Simulation summary

LDA run on Ga6Al2TeSe7 [P3m1], biaxially strained by -1% in the (10-10) plane (remark: doubtful) finished: CBM effective mass = 0.36 m0
PW91 run on NiAgAl2 [R3m], biaxially strained by -3% in the (0001) plane finished: D(E) averaged from about 0.2 eV below to about 0.2 eV above EF = 0.458 states/eV per atom, average Fermi velocity = 5.291 10⁵ m/s, direction-averaged in-plane stress σip (positive for tension) = -7.103 GPa
LDA run on Pb5Zr3Ti2O15 [R3m], biaxially strained by +1.2% in the (0001) plane (remark: doubtful) finished: direction-averaged hole mass mh (harmonic mean) = 1.849 m0
r2SCAN run on HfSn2 [P6222] finished: mean atomic volume = 22 Å3/atom
PBEsol run on Ni3Te2 [P21/m], +1% biaxial (001) strain at constant perpendicular cell length finished: average nearest-neighbour interatomic distance = 2.515 angstrom, minimum first-shell coordination distance d_min of Ni = 2.484 angstrom, longest center-to-vertex distance in the Ni coordination polyhedron = 2.689 angstrom
HSE06@PBE run on stishovite (SiO2) [P42/mnm], under an applied pressure of 4 GPa finished: computed smallest direct gap = 7.744 eV [experiment: SiO2 (P42/mnm) at ambient pressure: optical gap = 8.75 eV (single crystal, 290 K, optical absorption threshold)]
GW (G₀W₀@LDA) run on rutile SnO2 [P42/mnm], +1.6% biaxial strain in the (001) plane finished: computed electronic band gap = 2.5 eV [experiment: unstrained SnO2 (P42/mnm): band gap = 3.6 eV (bulk)]
PBE run on KLi6BiO6 [R-3m], uniaxial strain ε = +1.5% along [1-100] (remark: without LO-TO splitting) finished: highest Γ-point phonon frequency = 547 cm^-1
PBEsol run on Ta3NbN4O4 [Cm] finished: E_form = -2.0 eV atom⁻¹
AM05 run on L12 Ni3Fe finished: magnetic moment = 1.2 μB/atom [experiment: saturation moment per atom = 1.22 μB (single crystal, 300 K, atomically ordered, volume magnetization)]
PBE run on CuO [P42/mmc], uniaxial strain ε = -1% along [110] finished: a-axis length = 2.947 angstrom, lattice parameter c = 5.154 angstrom, calculated density = 5.904 g/cm3, average nearest-neighbour interatomic distance = 1.957 angstrom, minimum first-shell coordination distance d_min of O = 1.957 angstrom, longest center-to-vertex distance in the O coordination polyhedron = 1.957 angstrom [experiment: unstrained CuO (C2/c): density = 6.4 g/cm³ (293 to 298 K)]
PBE run on FeCoPt2B4 [Pm], fixed FeCoNi2B4 cell finished: D(E) averaged from about 0.2 eV below to about 0.2 eV above EF = 0.305 states/eV per atom